{"formula": "CaCd2P2", "sg": "P-3m1", "xc": "PBEsol", "average electron effective mass [m_e]": 0.11}
{"formula": "B1 zirconium nitride", "xc": "r2SCAN", "DOS within ~0.2 eV of EF [states/eV per atom]": 0.316, "mean magnitude of the group velocity on the Fermi surface [10⁵ m/s]": 10.65}
{"formula": "ordered Na1.5Li1.5Sb", "sg": "P-6m2", "xc": "PBEsol", "V/N [A^3/atom]": 24.4}
{"formula": "HfZrBSi", "sg": "P4/mmm", "case": "on the lattice of HfZrCSi", "xc": "PBEsol", "room-temperature resistivity [uOhm cm]": 9.7}
{"formula": "CaCu2Sb2", "sg": "P-3m1", "xc": "r2SCAN", "calculated energy band gap [eV]": 0.00}
{"formula": "IrCu", "sg": "P-6m2", "xc": "r2SCAN", "V/N [A^3/atom]": 13.2}
{"formula": "AlB2-type ScB2", "sg": "P6/mmm", "xc": "LDA", "DOS within ~0.2 eV of EF [states/eV per atom]": 0.305, "mean magnitude of the group velocity on the Fermi surface [10⁵ m/s]": 6.046}
{"formula": "WMoBSi", "sg": "P3m1", "case": "on the lattice of WMoCSi", "xc": "r2SCAN", "product of resistivity and electron mean free path in the ab plane [10⁻¹⁶ Ω m²]": 10.06, "ρ0λ along c [10⁻¹⁶ Ω m²]": 5.918}
{"formula": "osmium dioxide", "sg": "P42/mnm", "case": "at 10 GPa", "xc": "PBEsol", "V/N [A^3/atom]": 10.2, "lab value": "OsO2 (P42/mnm) at ambient pressure: volume = 10.75 Å³/atom (diffraction)"}
{"formula": "hcp magnesium", "sg": "P63/mmc", "xc": "r2SCAN", "V/N [A^3/atom]": 22.4, "lab value": "volume = 23.24 Å³/atom (diffraction)"}
{"formula": "copper aluminum ditelluride", "sg": "R-3m", "xc": "SevenNet-l3i5 (machine-learned potential)", "V/N [A^3/atom]": 28.7}
{"formula": "lithium oxide", "sg": "Fm-3m", "case": "-3% biaxial strain in the (001) plane, other dimensions held", "xc": "PET-OMAD-S (machine-learned potential)", "E_strained − E_unstrained [meV atom⁻¹]": 10.71, "mean biaxial stress (tension positive) [GPa]": -7.673}